Computed values

B1 Ce1 P1 Ru2 in No. 63
functional: GGA-PBEsol
bulk modulus: 199 GPa

Be4 Cs1 Sb3 in No. 123
functional: HSE
remark: doubtful
calculated band gap: 0.23 eV

Al2 Ni1 in No. 225, on the lattice of PdAl2
functional: r²SCAN
remark: doubtful: differences from other cells or methods may come from unequal k-meshes, smearings or other settings
shear modulus (Hill average): 44.35 GPa
Young's modulus (Hill average): 108.1 GPa
elastic constant C11: 120.8 GPa
elastic constant C12: 35.81 GPa
elastic constant C44: 45.63 GPa

PbZn7O8 in P3m1
functional: LAK
hole mass (harmonic mean over directions): 2.709 m_e

Fe2 Se4 Sr1 in No. 87, +0.8% biaxial strain in the (001) plane
functional: GGA-PBEsol
net magnetic moment: 0.16 μB/atom

Hf2 Se6 Ti1 in No. 12, -1% uniaxial strain along [010]
functional: rev-vdW-DF2
density of states within about 0.2 eV of the Fermi level: 0.168 states/eV per atom
energy relative to the unstrained cell: 0.827 meV/atom
uniaxial stress, positive in tension: -1.035 GPa

TaPt2Pd in Pmmn
functional: r²SCAN
density of states within about 0.2 eV of the Fermi level: 0.404 states/eV per atom

Co1 Fe1 Ni10 Pd4 in No. 12, +1% uniaxial strain along [010]
functional: EAM (force field)
volume: 12.3 Å³/atom

Ta2Nb2SiP7 in P1
functional: LDA+SOC
calculated band gap: 0.00 eV

Al2 Cu1 Ni3 in No. 156
functional: MACE-MPA-0 (machine-learned potential)
formation energy: -0.20 eV/atom

Bi1 Cu1 In1 Ni3 in No. 187
functional: RPA@r2SCAN
formation energy: 0.09 eV/atom

As2 Nb1 in No. 205
functional: r²SCAN
calculated band gap: 0.00 eV
experiment: As2 Nb1 (C2/m): band gap 0 eV (a metal, no gap)